| formula | symmetry | system | method | remark | volume [Å³ per atom] | experiment |
|---|---|---|---|---|---|---|
| MgCo2Zn3SnSi | P3m1 | 1 + 1 superlattice | MACE-MPA-0 (machine-learned potential) | - | 15.1 | - |
| Co2C | Pnnm | - | HSEsol | - | 8.4 | volume 9.38 Å³/atom (diffraction) |
| Pt3PdCoNiSi6 | Pm | - | HSE12s | - | 13.1 | - |
| Fe4Ti2SiGe | P4/nmm | 2 + 2 superlattice | DFT (PBEsol) | - | 11.4 | - |
| HfCuGa | P63/mmc | - | DFT (PBEsol) | - | 15.7 | - |
| TiNbIr2SiGe | P-6m2 | 2 + 2 superlattice | r2SCAN+SOC | - | 14.9 | - |
| ZrCr2Se | Cmcm | - | r2SCAN meta-GGA | not the ground state; doubtful | 15.7 | - |
| TaWRu4In2 | R-3m | 1 + 1 superlattice | DFT (PBEsol) | - | 15.5 | - |
| WMoAs2Br2 | P3m1 | - | SevenNet-0+D3(BJ) (machine-learned potential) | doubtful: it relaxed to a cell whose proportions differ from the given one's by over 8% | 20.8 | - |
| TiO2 | I41/amd | - | r2SCAN meta-GGA | - | 24.3 | TiO2 (P42/mnm): volume 10.40 Å³/atom (diffraction) |
| BGe2As | I-42d | - | r2SCAN meta-GGA | - | 17.9 | - |
| Cu4Ge2Se3S3 | Pmm2 | 1 + 1 superlattice | r2SCAN meta-GGA | - | 19.9 | - |